| crystal | space group | method | remark | result | experiment |
|---|---|---|---|---|---|
| Ba8V7O22 | R-3m | r2SCAN meta-GGA | - | largest atomic moment 1.66 μB; magnetisation 0.02 T; lead of parallel spins over the best other order -3 meV per magnetic atom | - |
| GaCoMn | I4mm | r2SCAN meta-GGA | - | largest atomic moment 3.54 μB; magnetisation 1.52 T; size of the spin polarisation at Fermi level 100 %; lead of parallel spins over the best other order 53 meV per magnetic atom | - |
| MoLaO4 | C2/c | r²SCAN0 | - | largest atomic moment 0.46 μB; magnetisation 0.00 T; lead of parallel spins over the best other order -3 meV per magnetic atom | - |
| Fe3Zn5 | Cmmm | r2SCAN meta-GGA | - | largest atomic moment 2.69 μB; magnetisation 0.83 T; size of the spin polarisation at Fermi level 12 %; lead of parallel spins over the best other order 33.3 meV per magnetic atom | - |
| B20 manganese monogermanide | - | r2SCAN meta-GGA | - | largest atomic moment 3.19 μB; magnetisation 0.00 T; size of the spin polarisation at Fermi level 0.00 %; lead of parallel spins over the best other order -19 meV per magnetic atom | ordered moment 1.81 μB (B20, for Mn, neutron powder diffraction), saturation moment per atom 0.95 μB (B20, in a saturating field, 5 K, approximate; field-induced technical saturation above about 13 T, helimagnet, magnetization curves) |
| ErTiP | P4/nmm | r2SCAN meta-GGA | 4f moments left out; the magnetic order is undecided | largest atomic moment 0.14 μB; magnetisation 0.11 T; size of the spin polarisation at Fermi level 7 % | - |
| Zn2GdKGe2 | P63/mmc | r2SCAN meta-GGA | the magnetic order is undecided | largest atomic moment 7.11 μB; magnetisation 0.00 T; size of the spin polarisation at Fermi level 0.00 %; lead of parallel spins over the best other order 0.0 meV per magnetic atom | - |
| Al3FeMn2 | P4/mmm | r2SCAN meta-GGA | the magnetic order is undecided | largest atomic moment 2.83 μB; magnetisation 0.44 T; size of the spin polarisation at Fermi level 7 %; lead of parallel spins over the best other order -39 meV per magnetic atom | - |
| V3ZnO8 | Iba2 | r²SCAN+U | the magnetic order is undecided | largest atomic moment 0.70 μB; magnetisation 0.08 T; lead of parallel spins over the best other order 0.0 meV per magnetic atom | - |
| inverse Heusler AlCoFe2 | - | r2SCAN meta-GGA | - | largest atomic moment 2.77 μB; magnetisation 1.54 T; size of the spin polarisation at Fermi level 56 %; lead of parallel spins over the best other order 102 meV per magnetic atom | - |
| Y3Si | Pnma | r2SCAN meta-GGA | the magnetic order is undecided | largest atomic moment 0.16 μB; magnetisation 0.11 T; size of the spin polarisation at Fermi level 19 %; lead of parallel spins over the best other order 1 meV per magnetic atom | - |
| ReMnPb2O6 | I4mm | r²SCAN+U | - | largest atomic moment 4.01 μB; magnetisation 0.00 T; lead of parallel spins over the best other order -16 meV per magnetic atom | - |
| NiV2O6 | P-1 | r²SCAN+U | the magnetic order is undecided | largest atomic moment 1.67 μB; magnetisation 0.24 T; lead of parallel spins over the best other order -1 meV per magnetic atom | - |
| Gd2Co7-type Ni7Y2 | - | r2SCAN meta-GGA | the magnetic order is undecided | largest atomic moment 0.48 μB; magnetisation 0.16 T; size of the spin polarisation at Fermi level 41 %; lead of parallel spins over the best other order 2 meV per magnetic atom | ordered moment 0.06 μB (polycrystal, for Ni, 4 K, SQUID magnetisation at 50 kOe), saturation moment per atom 0.06244 μB (3-layer polytype, polycrystal, 5 K, magnetisation to 9 T) |
| MoZr2O6 | P-1 | HSE06 hybrid DFT | - | largest atomic moment 1.10 μB; magnetisation 0.00 T | - |
| Mn5MgO8 | I-4m2 | r²SCAN+U | the magnetic order is undecided | largest atomic moment 4.01 μB; magnetisation 0.37 T; lead of parallel spins over the best other order -43 meV per magnetic atom | - |
| L12 TiCo3 | Pm-3m | r2SCAN meta-GGA | - | largest atomic moment 1.33 μB; magnetisation 0.71 T; size of the spin polarisation at Fermi level 93 % | - |
| Rh4Ni3 | I4/mmm | r2SCAN meta-GGA | the magnetic order is undecided | largest atomic moment 1.03 μB; magnetisation 0.78 T; size of the spin polarisation at Fermi level 20.7 %; lead of parallel spins over the best other order 3 meV per magnetic atom | - |
| Y3C2 | C2/m | r2SCAN meta-GGA | - | largest atomic moment 0.05 μB; magnetisation 0.11 T; size of the spin polarisation at Fermi level 48 % | - |
| Ni16Mn3Cr3Si7 | R3m | r2SCAN meta-GGA | - | largest atomic moment 3.93 μB; magnetisation 0.32 T; size of the spin polarisation at Fermi level 3 %; lead of parallel spins over the best other order -114 meV per magnetic atom | - |
| ZnFeO5P | Cc | r²SCAN+U | - | largest atomic moment 3.92 μB; magnetisation 0.00 T; lead of parallel spins over the best other order -112 meV per magnetic atom | - |
| GaFe5 | C2/m | r2SCAN meta-GGA | - | largest atomic moment 2.73 μB; magnetisation 2.05 T; size of the spin polarisation at Fermi level 18 %; lead of parallel spins over the best other order 132 meV per magnetic atom | - |
| FeCu2O4 | Imma | r²SCAN+U | - | largest atomic moment 3.98 μB; magnetisation 0.00 T; lead of parallel spins over the best other order -35 meV per magnetic atom | - |
| Mn5GeSi2 | Amm2 | r2SCAN meta-GGA | - | largest atomic moment 3.32 μB; magnetisation 1.60 T; size of the spin polarisation at Fermi level 7 %; lead of parallel spins over the best other order 32 meV per magnetic atom | - |
| GaMn12Sc2Ge11 | P-6m2 | r2SCAN meta-GGA | - | largest atomic moment 2.53 μB; magnetisation 0.02 T; size of the spin polarisation at Fermi level 18 %; lead of parallel spins over the best other order -13 meV per magnetic atom | - |
| orthorhombic MnFeP | Pnma | r2SCAN meta-GGA | - | largest atomic moment 3.33 μB; magnetisation 1.34 T; size of the spin polarisation at Fermi level 15 %; lead of parallel spins over the best other order 15 meV per magnetic atom | ordered moment 2.6 μB (for Mn) |
| Ta8Ni2O15 | C2/c | r2SCAN meta-GGA | - | largest atomic moment 0.21 μB; magnetisation 0.00 T | - |
| Lu2NiRhO6 | P21/c | HSE06 hybrid DFT | - | largest atomic moment 1.66 μB; magnetisation 0.107 T; lead of parallel spins over the best other order 3 meV per magnetic atom | - |
| L12 Mn3Ge | Pm-3m | r2SCAN meta-GGA | the magnetic order is undecided | largest atomic moment 3.52 μB; magnetisation 0.00 T; size of the spin polarisation at Fermi level 0.00 %; lead of parallel spins over the best other order -117 meV per magnetic atom | ordered moment 0.87 μB (powder, for Mn, saturation magnetisation per Mn); Mn3Ge (D0_22, I4/mmm): saturation magnetisation 0.09 T (298 K) |
| CuY2Ge4O12 | P-1 | HSE06 hybrid DFT | the magnetic order is undecided | largest atomic moment 0.78 μB; magnetisation 0.05 T; lead of parallel spins over the best other order 0.0 meV per magnetic atom | - |
| pyrochlore Ir2In2O7 | - | r2SCAN meta-GGA | - | largest atomic moment 0.47 μB; magnetisation 0.19 T; size of the spin polarisation at Fermi level 100 %; lead of parallel spins over the best other order 21 meV per magnetic atom | - |
| Mn2Sn3O8 | P63mc | HSE06 hybrid DFT | - | largest atomic moment 4.22 μB; magnetisation 0.00 T; lead of parallel spins over the best other order -11 meV per magnetic atom | - |